Computed values

[DFT-r2SCAN] Al2Ni (#12), -0.75% (100) biaxial strain: maximum first-shell Ni–neighbour separation r_max = 2.919 angstrom, strain perpendicular to the (100) plane = 0.482 %
[r2SCAN+D3(BJ)+SOC] C2Br3N (#14), pressure: 1.5 GPa: hole effective mass mh* harmonically averaged over directions = 2.331 m_e
[DFT (LDA)] Al3CoNi2 (#123) (remark: doubtful: it includes the strain energy of another functional's geometry): E_f = -0.68 eV/atom
[BLYP] CoIr5 (#12), parallel spins: density of electronic states g(E) within roughly 0.4 eV on either side of the Fermi level = 1.296 states/eV per atom, spin polarization near the Fermi level = 0.62 %, largest atomic spin magnetic moment = 1.451 μB
[PET-OMat-S (machine-learned potential)] GaIn7P2As6 (#25): G_VRH = 27.63 GPa, Young's modulus (Voigt–Reuss–Hill average) = 70.32 GPa, Voigt-Reuss-Hill Poisson ratio ν_VRH = 0.273, estimated Vickers hardness (empirical correlation) = 4.172 GPa, longitudinal sound velocity vl (polycrystalline) = 4.156 km/s, isotropic aggregate VS = 2.323 km/s
[WC] lead(II) metasilicate (PbSiO3) (#221): cell volume per atom = 10.2 A^3/atom [observed: PbSiO3 (P2/c): volume = 14.79 Å³/atom (diffraction)]
[PBEsol+DMFT] Ca2MnI6 (P-31m), at 1 GPa: theoretical electronic band gap = 3.92 eV
[BEEF-vdW] Ni3Pt4Co2 (#12): density of electronic states g(E) within roughly 0.2 eV on either side of the Fermi level = 1.084 states/eV per atom, spin polarization near the Fermi level = -59.40 %, largest atomic spin magnetic moment = 1.908 μB